First-principles data

BO4Ta [I4_1/amd, No. 141] by PET-OMAD-S (machine-learned potential) → average volume per atom 9 Å^3/atom [experiment: volume 8.82 Å³/atom (diffraction)]
CdZn4Se4Te [R3m], +1.6% biaxial strain in the (11-20) plane by SevenNet-l3i5 (machine-learned potential) → average volume per atom 26 Å^3/atom